Computed values

Hf2Ge (space group I4/mcm), (100) surface, 13.1 Å film | HSE06 | calculated energy gap: 0.0 eV; vs expt.: bulk Hf2Ge (I4/mcm): band gap 0 eV (metallic, no gap)
Zr2Ti2BiSb (space group I4mm), (100) surface, 6.0 Å film | HLE17 | calculated energy gap: 0.0 eV
Fe2Ga3 (space group P-3m1) | HSEsol | calculated energy gap: 0.0 eV
NbNiGe(010) surface (space group Pnma, orthorhombic), 7.5 Å slab | PBEsol | calculated energy gap: 0.0 eV
spinel FeRh2S4 | PBEsol+DMFT | calculated energy gap: 0.0 eV
Sr2CuS3 (space group Immm, orthorhombic) | r2SCAN | calculated energy gap: 0.0 eV
Mg4ZnSTe4 (space group P1, triclinic) | r2SCAN | calculated energy gap: 2.8 eV
gamma-manganese dioxide(001) surface (space group C2/m, monoclinic), 15.0 Å slab | HSE06 (remark: not the ground state) | calculated energy gap: 1.6 eV; vs expt.: bulk MnO2 (P42/mnm): band gap 0.26 eV (powder)
In4P3As (space group P3m1), (11-20) surface, 10.5 Å film | HSE06 | calculated energy gap: 1.8 eV
Sr2CdTeO6(010) surface (space group C2/m, monoclinic), 8.6 Å slab | HSEsol | calculated energy gap: 2.8 eV; vs expt.: bulk Sr2CdTeO6 (P21/c): band gap 3.8 eV (powder, diffuse reflectance)
SrPdSi3(100) surface (space group I4mm, tetragonal), 8.5 Å slab | HSEsol | calculated energy gap: 0.0 eV
zirconium titanate (space group P-421m, tetragonal) | GW (G0W0 from r²SCAN) | calculated energy gap: 3.9 eV; vs expt.: ZrTiO4 (alloy, Pbcn): band gap 3.65 eV (diffuse reflectance at room temperature)
RhCoCuAl3 (space group Amm2), (010) surface, 4.1 Å film | HSE06 | calculated energy gap: 0.0 eV
Ni2Rh2Pd (space group Immm, orthorhombic) | HSE06 (remark: doubtful: the cell isn't fully relaxed) | calculated energy gap: 0.0 eV
Rh2Ge, (100)-oriented slab, with a thickness of about 11 Å | HSE06 | calculated energy gap: 0.0 eV
CaVAs2O8(100) surface (space group C2/m, monoclinic), 8.0 Å slab | HSE06 | calculated energy gap: 1.9 eV
SbSe (space group C2/m, monoclinic), atomically thin sheet, 2-layer stack | HSE06+D3(BJ) (remark: doubtful) | calculated energy gap: 0.3 eV
CrRu5Al4(110) surface (space group P4/mmm, tetragonal), 8.4 Å slab | PBEsol+DMFT | calculated energy gap: 0.0 eV
LaYNi2O5 (space group Pm, monoclinic) | HSE06 | calculated energy gap: 3.4 eV
Mg3SnSe4 (space group I-42m), (100) surface, 9.2 Å film | PBEsol | calculated energy gap: 0.0 eV
Y2CuGa, (110)-oriented slab, thickness of about 7 Å, with substitution of the outermost Ga by In | HSE06 | calculated energy gap: 0.0 eV
cobalt monogermanide(001) surface (space group Pnma, orthorhombic), 6.0 Å slab | PBEsol | calculated energy gap: 0.0 eV; vs expt.: bulk CoGe (P213): band gap 0 eV (metallic, no gap)
Ta2Se (space group P4/nmm, tetragonal), atomically thin sheet, 3-layer stack | rMS-RPBEl | calculated energy gap: 0.0 eV; vs expt.: bulk Ta2Se (P4/nmm): band gap 0 eV (a metal, no gap)
RbLiPbCl6 (space group P312), (11-20) surface, 9.9 Å film | HSEsol | calculated energy gap: 1.5 eV